Simulation summary

With LDA, we obtain for cubic Cs₂KAlCl₆ (cesium potassium aluminum chloride) (space group Fm-3m) a volume of 27 Å³/atom.
With PET-OMAD-S (machine-learned potential), we obtain for hexagonal ScS (scandium sulfide) (space group P-6m2) a volume of 17 Å³/atom. Experimentally, ScS (Fm-3m) has a volume of 17.23 Å³/atom (diffraction).
Calculations on tetragonal Lu-Rh-Au compound LuRhAu₂ (space group P4/mmm) with SCAN yield a volume of 17 Å³/atom.
With WC, we obtain for orthorhombic KNa₂P (potassium sodium phosphide) (space group Pmmn) (biaxial ε_∥ = +0.75%, (001) plane) a volume of 28 Å³/atom.
With LDA, we obtain for trigonal Ga₃Al₃TeSe₂S₃ (space group P31m) (biaxial ε_∥ = +1%, (0001) plane) a volume of 24 Å³/atom.
Calculations on tetragonal Ta-W-Mo-Rh compound TaWMoRh (space group P4mm) with PBEsol yield a volume of 16 Å³/atom.
With MS-B86bl, we obtain for tetragonal SrFeCoSi₂ (strontium iron cobalt silicide) (space group I-4m2) (biaxial ε_∥ = +2.25%, (001) plane) a volume of 17 Å³/atom.
Calculations on TaNbCo3Cu (space group R3m) (+1.5% biaxial strain in the (0001) plane) with r²SCAN yield a volume of 13 Å³/atom.
Calculations on MgSc₂Se₄ spinel with HSE06 yield a volume of 25 Å³/atom.
With MACE-MPA-0 (machine-learned potential), we obtain for monoclinic SrMgYWO₆ (space group Cm) a volume of 13 Å³/atom.
With PET-OMAD-S (machine-learned potential), we obtain for tetragonal ZrInSi₂ (zirconium indium silicide) (space group P4/mmm) a volume of 18 Å³/atom.
Calculations on monoclinic Hf₂S₃Se (space group Pm) with PET-MAD-S 1.6+D3(BJ) (machine-learned potential) yield a volume of 23 Å³/atom.
With PET-OMat-S (machine-learned potential), we obtain for rhombohedral Hf-Ru-Al compound HfRu₂Al (space group R-3m) a volume of 15 Å³/atom.
Calculations on monoclinic La-In-Sn compound La₂In₃Sn (space group Cm) with r²SCAN yield a volume of 29 Å³/atom.
Calculations on MoRu (space group Pm-3m) with LDA (remark: doubtful) yield a volume of 14 Å³/atom.
With PET-OMat-S (machine-learned potential), we obtain for hexagonal WTaTiC₃ (tungsten tantalum titanium carbide) (space group P-6) a volume of 11 Å³/atom.